DFT results

Compound & Space group & Case & observed & Functional & Remark & Result \\
\hline
Cu1 Se2 Sr1 & Cmcm & - & - & N12 & - & density of electronic states g(E) within roughly 0.2 eV on either side of the Fermi level 0.153 states/eV per atom \\
Au1 Cs1 O1 & I4/mmm & - & volume 26.54 Å³/atom (diffraction) & CAM-B3LYP & - & cell volume per atom 28.2 Å³ per atom \\
La3Ni2O6 & I4/mmm & +1.2% biaxial strain in the (001) plane & - & r²SCAN & - & (001) out-of-plane strain -0.776 % \\
Nb4Pb3 & I4/mmm & - & - & PET-OMat-S (machine-learned potential) & - & G$_{VRH}$ 24.43 GPa; Hill-averaged Young's modulus 65.47 GPa; elastic tensor component C$_{11}$ 157.3 GPa; elastic tensor component C$_{12}$ 103.2 GPa; elastic tensor component C$_{13}$ 52.06 GPa; elastic tensor component C$_{33}$ 49.95 GPa \\
Na1 Nb1 O6 W1 & P$\bar{4}$2$_1$m & (001) biaxial strain, ε = +1% & - & PBEsol & - & hole conductivity effective mass (directional harmonic mean) 4.334 m_0; strain energy E$_s$ 1.954 meV atom⁻¹; mean biaxial stress (tension positive) 2.708 GPa \\
GeSn3TeSe3 & Imma & Imma order with 42% unlike pairs & - & HSE06 & - & calculated band-gap energy 0.00 eV \\
Ta2Ag & Fmmm & - & - & SG4 & - & cell volume per atom 17.3 Å³ per atom \\
calcium orthostannate & Pbam & (010) biaxial strain, ε = -1.5% & unstrained Ca2SnO4 (Pbam): volume 13.02 Å³/atom (diffraction) & PET-MAD-S 1.6 (machine-learned potential) & - & cell volume per atom 12.8 Å³ per atom \\
Co1 In2 Sn1 & P6$_3$/mmc & - & - & PBEsol & - & theoretical density 8.486 g/cm3; average nearest-neighbor distance ⟨d$_{NN}$⟩ 2.710 Å; a 4.635 Å; unit-cell edge length c 8.568 Å; average nearest-neighbor distance at the 11-coordinate In site 3.014 Å \\
C4H12F4O2Se2Sn2 & P-1 & at 0.5 GPa & - & r²SCAN+D3(BJ) & without LO-TO splitting & top zone-centre optical mode 3180 cm-1 \\
Hg2 Pb1 Se6 Zn3 & Pmm2 & - & - & HSE06 & - & cell volume per atom 27.5 Å³ per atom \\
Cu1 Mn1 Pd4 & P$\bar{1}$ & - & - & vdW-DF-cx & - & net spin moment 0.00 μB per atom \\